{"compound": "cubic double perovskite Sr₂FeMoO₆", "method": "PET-OMat-S (machine-learned potential)", "cell volume per atom [Å^3/atom]": 12.8, "experimental value": "Sr2FeMoO6 (I4/mmm): volume = 12.28 Å³/atom (diffraction)"}
{"compound": "CsRbPtI6", "space_group": "F-43m", "system": "-2.4% biaxial strain in the (111) plane", "method": "r2SCAN", "a-axis length [Å]": 11.34, "theoretical density [g/cc]": 5.351, "average distance from each atom to its closest neighbor [Å]": 2.975, "shortest Pt–neighbor distance in the first coordination shell [Å]": 2.693, "maximum first-shell bond length around platinum [Å]": 2.693, "lattice strain perpendicular to the (111) planes [%]": 1.377}
{"compound": "CuGaSe₂", "space_group": "P6₃/mmc", "system": "-3% biaxial strain in the (0001) plane", "method": "PBEsol", "cell volume per atom [Å^3/atom]": 21.4, "experimental value": "unstrained CuGaSe2 (I-42d): volume = 21.76 Å³/atom (293 K, diffraction)"}
{"compound": "Tl2Te5", "space_group": "I4/m", "system": "+1.6% biaxial strain in the (110) plane, other dimensions held", "method": "PET-OMat-S+D3(BJ) (machine-learned potential)", "energy relative to the unstrained structure [meV per atom]": 2.835, "average in-plane normal stress (+ tensile, − compressive) [GPa]": 0.799}
{"compound": "PbHgSe₂", "system": "freestanding sheet", "method": "GLLB-SC", "harmonic average of the effective mass of holes over crystal directions [m₀]": 0.122}
{"compound": "Ba3Zr2TiO9", "space_group": "P-3m1", "method": "PBE", "a-axis length [Å]": 5.876, "c lattice constant [Å]": 7.204, "theoretical density [g/cc]": 6.061, "average distance from each atom to its closest neighbor [Å]": 2.222}
{"compound": "K₂SrSnCl₆", "space_group": "P4/mmm", "method": "PBE+SOC", "remark": "doubtful: it includes the strain energy of another functional's geometry", "ΔH_f [eV/atom]": -1.92}
{"compound": "GaSe", "system": "freestanding sheet, +1.5% uniaxial strain along a shortest lattice vector, other dimensions held", "method": "LDA", "remark": "without LO-TO splitting", "maximum zone-center phonon frequency (no LO-TO splitting) [1/cm]": 313}
{"compound": "Zr₅C₂N₃", "space_group": "R3̄m", "system": "+2.4% biaxial strain in the (0001) plane", "method": "LDA", "electronic density of states near the Fermi level (within about 0.2 eV) [states/eV per atom]": 0.251}
{"compound": "ordered Ru₂Si₀.₅Ge₀.₅", "space_group": "P6̄m2", "method": "PBE", "ΔH_f [eV/atom]": -0.02}
{"compound": "Au3Sn", "space_group": "Fm-3m", "system": "on the lattice of Au3Pb", "method": "r2SCAN", "average distance from each atom to its closest neighbor [Å]": 2.982, "mean Sn-site bond distance (CN = 8) [Å]": 2.982}
{"compound": "In₂Ga₃AlP₆", "space_group": "P3m1", "method": "AM05", "calculated direct gap E_g,dir [eV]": 0.844}
{"compound": "AuCuSn₂", "space_group": "P6̄m2", "system": "-2% uniaxial strain along [1-100]", "method": "PBEsol", "a-axis length [Å]": 4.179, "c lattice constant [Å]": 10.55, "theoretical density [g/cc]": 10.21, "average distance from each atom to its closest neighbor [Å]": 2.632, "shortest Au–neighbor distance in the first coordination shell [Å]": 2.625, "maximum first-shell bond length around gold [Å]": 2.853}
{"compound": "ScAl₅N₆", "space_group": "R3", "method": "PBE", "calculated direct gap E_g,dir [eV]": 3.845}
{"compound": "SiC", "space_group": "Pmma", "method": "GFN1-xTB (tight binding)", "remark": "doubtful: it relaxed to a cell whose proportions differ from the given one's by over 8%", "lowest zone-center optical phonon frequency (negative if imaginary) [1/cm]": 166.9}
{"compound": "NbWS₂Se₂", "system": "freestanding sheet", "method": "revPBE", "electronic density of states near the Fermi level (within about 0.2 eV) [states/eV per atom]": 0.520}
{"compound": "Li₃Al₂", "space_group": "R3̄m", "system": "+2% biaxial strain in the (0001) plane", "method": "SCAN", "electronic density of states near the Fermi level (within about 0.2 eV) [states/eV per atom]": 0.191}
{"compound": "BaMg₂Bi₂", "space_group": "P3̄m1", "method": "LDA", "remark": "without LO-TO splitting", "maximum zone-center phonon frequency (no LO-TO splitting) [1/cm]": 229}
{"compound": "tetragonal BaTiO₃", "system": "+1% biaxial strain in the (001) plane, other dimensions held", "method": "HSE06", "calculated direct gap E_g,dir [eV]": 3.531, "experimental value": "unstrained BaTiO3 (tetragonal, P4mm): smallest direct gap = 3.13 eV (single crystal, 298 K, from k^2 extrapolation, optical absorption edge)"}
{"compound": "BaPbTi₂O₆", "space_group": "P4mm", "system": "on the lattice of SrPbTi2O6", "method": "PBEsol", "lowest zone-center optical phonon frequency (negative if imaginary) [1/cm]": 24.12, "mean electronic dielectric constant ε_∞": 7.101, "polarization-averaged long-wavelength refractive index": 2.665}
{"compound": "ZrSi₅N₈", "space_group": "Pm", "system": "+1.5% biaxial strain in the (010) plane", "method": "GFN1-xTB (tight binding)", "cell volume per atom [Å^3/atom]": 12.3}
{"compound": "Pb3HfZrTiO9", "space_group": "P3m1", "system": "+1% biaxial strain in the (0001) plane", "method": "revPBE", "remark": "doubtful", "harmonic average of the effective mass of holes over crystal directions [m₀]": 1.816}
{"compound": "ordered In₀.₅Sc₀.₂₅Al₀.₂₅N", "space_group": "Cm", "system": "-2% uniaxial strain along [100]", "method": "AM05", "calculated direct gap E_g,dir [eV]": 1.518}
{"compound": "HfFeGe", "space_group": "P-62m", "system": "-2% biaxial strain in the (10-10) plane", "method": "PET-MAD-S 1.6 (machine-learned potential)", "cell volume per atom [Å^3/atom]": 14.6}